DFT results

Calculations on tetragonal Fe1 Ga5 Zr1 (P4/mmm) with SOGGA yield a calculated bandgap energy of 0.00 eV.
With DFT-r2SCAN, we obtain for tetragonal Be4 Cd1 Te5 (I$\bar{4}$m2) a hole conductivity effective mass (directional harmonic mean) of 0.344 mₑ and an optical transition energy (median) of 5.428 eV.
With DFT-PBEsol, we obtain for cubic Cd1 Cu4 O8 Zn1 (F$\bar{4}$3m) a density of states within about 0.4 eV of the Fermi energy of 0.573 states/eV per atom, a spin polarisation in the vicinity of the Fermi level of 18.07 % and a largest atomic spin magnetic moment of 0.731 μB.
With DFT-HSE06, we obtain for hexagonal Ga2 Hf6 Pd1 (P$\bar{6}$2m) a density of states within about 0.2 eV of the Fermi energy of 0.552 states/eV per atom.
With DFT-PBEsol, we obtain for tetragonal Ir5 Pd1 (P4/mmm) a lowest zone-center optical phonon frequency (negative if imaginary) of 74.22 1/cm.
Calculations on monoclinic Cs1 S8 Y5 (C2/m) with DFT-PBEsol yield a calculated smallest direct gap of 2.136 eV.
Calculations on IrSi4O10 (P4/ncc) with r²SCAN+D3(BJ) yield a net spin moment of 0.20 μB per atom.
With HSE03, we obtain for orthorhombic Co1 Fe1 Pd2 (Imm2) a calculated bandgap energy of 0.00 eV.
Calculations on RbLiH2Br2Cl2 (P1) with DFT-HSE06 yield a calculated bandgap energy of 5.47 eV.
With PET-OMat-S (machine-learned potential), we obtain for rhombohedral Co9 Cu1 Ti1 W1 (R3m) (uniaxial strain ε = +0.75% along [1$\bar{1}$00]) an atomic volume of 11.5 Å^3/atom.
With r²SCAN+D3(BJ), we obtain for ZrSnS2Te2 (P-3m1) a crystal density of 5.550 g/cm3, an average distance from each atom to its closest neighbor of 2.745 angstrom, an a of 3.805 angstrom, a c-axis lattice parameter of 12.63 angstrom and a mean distance between the zirconium site and the 6 closest atoms of 2.875 angstrom.
Calculations on monoclinic Ge2 O4 Sn1 (C2/m) with MACE-MPA-0 (machine-learned potential) yield an atomic volume of 14.8 Å^3/atom.
Calculations on Zn3Al2S5Se (R3) with DFT-PBEsol yield an E$_{f}$ of -0.90 eV/atom.
With RS-DDH, we obtain for triclinic Ga2 S2 Se1 Te1 Zn1 (P1) (uniaxial ε_[001] = +1.6%, ε$_{⊥}$ = 0) a calculated bandgap energy of 2.40 eV.
With PET-OMat-S (machine-learned potential), we obtain for tetragonal Ni1 Pd9 Sb2 (P4/mmm) a G$_{H}$ of 44.45 GPa, a VRH-averaged elastic modulus E of 121.3 GPa, a C11 of 189.7 GPa, a C12 of 129.9 GPa, a C13 of 128.9 GPa and a C33 of 183.8 GPa.
Calculations on trigonal Br6 In2 Zr1 (P$\bar{3}$1m) (under 3 GPa pressure) with rev-vdW-DF2 yield a calculated smallest direct gap of 1.092 eV.
With GAM, we obtain for Cs2SiH6 (Fm-3m) (+2% uniaxial strain along [001], other dimensions held) an E(ε) − E(0) of 0.373 meV/atom and a uniaxial normal stress (compression negative) of 0.513 GPa.
Calculations on hexagonal Hf2 N2 Se1 (P6$_{3}$/mmc) (ε$_{biax}$ = -1.6% in the (0001) plane) with MS0 yield an effective mass of electrons of 0.41 mₑ.
Calculations on monoclinic Nb2 Pd1 Se6 (C2/m) (ε$_{biax}$ = +1.5% in the (100) plane) with vdW-DF-cx yield a calculated bandgap energy of 0.00 eV.
Calculations on C10H10O4S2 (P-1) with HSE06+D3 (remark: doubtful) yield an effective mass of electrons of 1.63 mₑ.
With HSE06+D3, we obtain for monoclinic C$_{6}$H$_{8}$N$_{2}$O$_{2}$ (P2$_{1}$/c) an a of 4.102 angstrom, a lattice constant b of 8.868 angstrom, a c-axis lattice parameter of 8.761 angstrom, a crystal density of 1.498 g/cm3, an average distance from each atom to its closest neighbor of 1.162 angstrom and an interaxial angle β in the conventional cell of 102.9 degrees. Experiment gives it a = 3.997, b = 8.918, c = 8.925 Å (single crystal, 173 K, single-crystal X-ray diffraction, on the paper's own axes).
With DFT-PBEsol, we obtain for tetragonal Ge2 Ta2 Ti1 (P4/mbm) a density of states within about 0.2 eV of the Fermi energy of 0.341 states/eV per atom.
With DFT (LDA), we obtain for tetragonal Pd2 Si1 (I4/mmm) (+3.38% [100]/[001] shear strain) a density of states within about 0.2 eV of the Fermi energy of 0.361 states/eV per atom.
With DFT-PBEsol, we obtain for PtPdIn4 (P4/mmm) (on the lattice of PtPdSn4) a density of states within about 0.2 eV of the Fermi energy of 0.410 states/eV per atom.
With DFT-PBEsol, we obtain for Ba3Zn2Pb2Si2 (Cm) a Debye temperature (elastic) of 226.5 K.
With DFT-PBEsol, we obtain for Ni2PtMn (Pmmm) an atomic volume of 12.1 Å^3/atom.
Calculations on monoclinic C7 Cl5 N1 (Pc) with rVV10 (remark: without LO-TO splitting) yield a highest phonon wavenumber at q = 0 (without LO–TO splitting) of 2199 1/cm.
Calculations on ZnS (P63mc) (+1.5% uniaxial strain along [1-100]) with DFT-r2SCAN yield an a of 3.848 angstrom, a c-axis lattice parameter of 49.63 angstrom, a crystal density of 4.110 g/cm3, an average distance from each atom to its closest neighbor of 2.335 angstrom, a minimum distance from S to its nearest neighbors of 2.333 angstrom and a maximum first-shell S–neighbour separation r$_{max}$ of 2.349 angstrom. As measured, unstrained ZnS (16-layer polytype, P63mc) has a = 3.82, c = 50.08 Å (diffraction). As measured, unstrained ZnS (phase not stated) has a density of 3980 kg/m³ (298 K).
With DFT-HSE06, we obtain for monoclinic Ba2 Bi2 O7 (C2/m) (ε$_{biax}$ = -1.2% in the (010) plane) a calculated smallest direct gap of 2.847 eV.
Calculations on triclinic C$_{4}$H$_{12}$Br$_{6}$O$_{4}$Ta$_{2}$ (P$\bar{1}$) with r²SCAN+D3(BJ) yield an a of 6.456 angstrom, a lattice constant b of 7.257 angstrom, a c-axis lattice parameter of 9.300 angstrom, a crystal density of 3.901 g/cm3, an average distance from each atom to its closest neighbor of 1.494 angstrom and a minimum distance from O to its nearest neighbors of 1.407 angstrom. Measurements on it find a = 6.51, b = 7.174, c = 9.206 Å (100 K, X-ray diffraction, on the paper's own axes).
With PET-MAD-S 1.6 (machine-learned potential), we obtain for tetragonal Ag1 Ca1 Pb2 (P4/nmm) (remark: without LO-TO splitting) a highest phonon wavenumber at q = 0 (without LO–TO splitting) of 164 1/cm.
Calculations on rhombohedral Br1 Ca4 H1 N2 (R$\bar{3}$m) with LAK yield a calculated smallest direct gap of 2.635 eV.